Formula & Symmetry & Case & Functional & Remark & Result & measured \\
\hline
Co₂MnFe & P4/mmm & - & DFT-PBEsol & - & net magnetization 2.21 Bohr magnetons per atom & - \\
Y2Fe4SiGe3 & Amm2 & - & PET-OMat-S (machine-learned potential) & - & transverse sound velocity vt of the polycrystalline aggregate 2.931 km s⁻¹; Debye temperature (elastic) 387.5 K & - \\
AlB₄N₅ & I4̄m2 & P = 7.5 GPa & DFT (r2SCAN) & without LO-TO splitting & top zone-centre optical mode 1237 cm-1 & - \\
ScCuPb & F4̄3m & - & DFT (r2SCAN) & - & cell volume per atom 20.8 A^3/atom & - \\
HfRhPdAg & Pmmm & - & DFT-PBEsol & - & density of electronic states g(E) within roughly 0.2 eV on either side of the Fermi level 0.190 states/eV per atom; mean Fermi speed 3.735 10⁵ m/s; polycrystalline shear modulus in the Voigt-Reuss-Hill approximation 90.25 GPa; Hill-averaged Young's modulus 234.5 GPa; Poisson's ratio (Voigt–Reuss–Hill average) 0.299; longitudinal sound speed in the polycrystalline material 4.907 km s⁻¹ & - \\
Pd2NiSn & Fm-3m & - & DFT (LDA) & - & density of electronic states g(E) within roughly 0.2 eV on either side of the Fermi level 0.578 states/eV per atom; mean Fermi speed 5.974 10⁵ m/s & - \\
InGaO₃ & Cmc2₁ & - & SevenNet-0+D3(BJ) (machine-learned potential) & - & max. Γ phonon freq. (computed cell) 669.8 cm-1 & - \\
TiAgAl2 & P4/mmm & - & DFT (r2SCAN) & - & formation energy per atom -0.27 eV atom⁻¹ & - \\
MgSiF₆ & R3̄ & - & AM05 & - & formation energy per atom -3.41 eV atom⁻¹ & - \\
Sc₅SbP₄ & Immm & - & DFT (r2SCAN) & - & formation energy per atom -1.55 eV atom⁻¹ & - \\
Cs₆OS₂ & P3̄m1 & - & DFT-PBEsol & - & cell volume per atom 34.8 A^3/atom & - \\
ScNaTe2 & P-421m & - & PET-OMAD-S (machine-learned potential) & - & formation energy per atom -1.04 eV atom⁻¹ & - \\
PdNi₂Ga & P4/mmm & in the unit cell of PdNi₂Al & AM05+SOC & - & density of electronic states g(E) within roughly 0.2 eV on either side of the Fermi level 0.969 states/eV per atom; largest on-site spin moment 0.322 μB; maximum absolute local orbital moment 0.023 μB & - \\
BaCu₂Se₂ & P3̄m1 & in the unit cell of SrCu₂Se₂ & DFT (LDA) & - & theoretical band gap 0.72 eV & unstrained BaCu2Se2 (Pnma): band gap = 1.63 eV (diffuse reflectance) \\
Ga₂AlIn₄P₇ & Imm2 & - & PET-OMat-S (machine-learned potential) & - & incompressibility 66 GPa & - \\
Sc2TiN & Immm & on the lattice of Sc2ZrN & PBEsol+DMFT & - & largest persistent d-electron local moment in the paramagnet 0.276 μB; max. instantaneous d moment 1.628 μB; m*/m_band 1.163 & - \\